Computed values

r2SCAN predicts that barium hexafluoroplumbate (space group R3̄m) has an average volume per atom of 15.9 Å³ per atom. Experimentally, BaPbF6 (R-3m) has a volume of 15.08 Å³/atom (diffraction).
r2SCANh predicts that CuCoO(PO₄) (space group C2/c) has an average volume per atom of 10.7 Å³ per atom.
r2SCAN+rVV10 gives Cs2AgCrCl6 (space group Fm-3m) a magnetization M of 0.00 μ_B/atom.
r2SCAN gives W₂Co₅Al₃ (space group R3̄m) a magnetization M of 0.60 μ_B/atom.
optB86b-vdW predicts that Zr₂AgCd (space group P4/mmm) has a magnetization M of 0.00 μ_B/atom.
PBE force theorem gives Rb₂MnGeCl₆ (space group Fm3̄m) (transition: Néel) a Curie-Weiss temperature ΘCW from force-theorem exchange parameters of -88 K and a width of the magnon spectrum from force-theorem calculations of 8 meV.
HSE06 gives Li3TlTiSe4 (space group P-43m) a calculated smallest valence-to-conduction band separation at the same k-point of 3.25 eV.
r2SCAN+U+rVV10 predicts that Sr₂CoO₃Cl (space group P2₁/m) has a formation enthalpy of -2.44 eV atom⁻¹.
an optimally tuned hybrid with spin-orbit coupling gives Lu4Sn3O12 (space group P-1) a calculated E_gap of 5.01 eV.
r2SCAN gives Ag₂CdGeSeS₃ (space group Pmn2₁) a magnetization M of 0.00 μ_B/atom.
r2SCAN predicts that Lu6MnAs2 (space group P-62m) has a formation enthalpy of -0.71 eV atom⁻¹.
PBE gives PdPtAu₂Zn₄ (space group P4/mmm) a magnetization M of 0.00 μ_B/atom.